{"compound": "double perovskite LiBa2ReO6", "space_group": "Fm-3m", "system": "NM calculation", "method": "DFT (r2SCAN)", "heat of formation [eV per atom]": -2.59}
{"compound": "GdCu2I4Br", "space_group": "I4/m", "method": "r2SCAN+rVV10", "theoretical Eg^dir [eV]": 1.31}
{"compound": "LiSbO3", "space_group": "R3c", "method": "DFT-PBE", "mean atomic volume [Å^3/atom]": 10.7, "measured": "LiSbO3 (Pnna): volume = 10.78 Å³/atom (diffraction)"}
{"compound": "ZrVSi", "space_group": "I4/mmm", "method": "DFT-PBE", "density ρ [g/cm³]": 5.74, "decomposition energy ΔEd (compound minus competing phases) [meV atom⁻¹]": 15, "cohesion energy [eV per atom]": 6.13, "electronic density of states at the Fermi level N(EF) [per eV per atom]": 0.55}
{"compound": "Rb3PbSb3", "space_group": "Cm", "method": "r2SCAN+rVV10", "mean atomic volume [Å^3/atom]": 41.1}
{"compound": "CrO2", "space_group": "C2/m", "method": "r2SCAN+U", "largest atom-resolved magnetic moment [Bohr magnetons]": 1.99, "μ_0M_s [T]": 0.78, "absolute spin polarisation at the Fermi level [%]": 100, "energy gain of the FM state over the most stable alternative spin configuration [meV per magnetic atom]": 35, "measured": "CrO2 (P42/mnm): saturation magnetisation = 0.62 T (293 K)"}
{"compound": "CaNb4Fe8", "space_group": "P6/mmm", "method": "DFT (r2SCAN)", "heat of formation [eV per atom]": 0.09}
{"compound": "KHg2", "space_group": "Imma", "method": "DFT (r2SCAN)", "density ρ [g/cm³]": 7.68, "cohesion energy [eV per atom]": 0.89, "electronic density of states at the Fermi level N(EF) [per eV per atom]": 0.54, "measured": "density = 7.95 g/cm³ (α, KHg2 type, orthorhombic)"}
{"compound": "Mn3SiN4", "space_group": "I-42m", "method": "DFT (r2SCAN)", "stabilisation energy of non-collinear magnetic order with respect to the lowest-energy collinear order [meV per magnetic atom]": 0.0, "energy lowering due to spin noncollinearity with the structure frozen [meV per magnetic atom]": 0.0, "stabilisation energy of non-coplanar magnetic order with respect to the lowest-energy planar or collinear order [meV per magnetic atom]": 0.0, "energy lowering from the trial's own spin structure to the most stable one found, whether collinear or non-collinear [meV per magnetic atom]": 0.0, "net magnetisation per magnetic atom with non-collinear spins allowed [Bohr magnetons]": 1.00, "net magnetization μ₀M with unconstrained spin directions [T]": 0.40}
{"compound": "MoP3S2", "space_group": "P2/m", "method": "r2SCAN+rVV10", "shear modulus of elasticity [GPa]": 27, "tensile modulus [GPa]": 67}
{"compound": "HgHfSe2", "space_group": "P-3m1", "method": "hybrid DFT (HSE06)", "theoretical E_gap [eV]": 0.61}
{"compound": "Ta2CoB2", "space_group": "Immm", "method": "DFT (r2SCAN)", "heat of formation [eV per atom]": -0.69}
{"compound": "SiBCP", "space_group": "R3m", "method": "DFT-PBE", "heat of formation [eV per atom]": -0.19}
{"compound": "LiBeF3", "space_group": "C2", "method": "DFT (r2SCAN)", "bulk modulus B0 [GPa]": 29}
{"compound": "Sr2ZnBi2", "space_group": "Ibam", "method": "DFT-PBE", "heat of formation [eV per atom]": -0.70}
{"compound": "KGdGeSe4", "space_group": "P21", "method": "DFT-PBE", "heat of formation [eV per atom]": -1.14}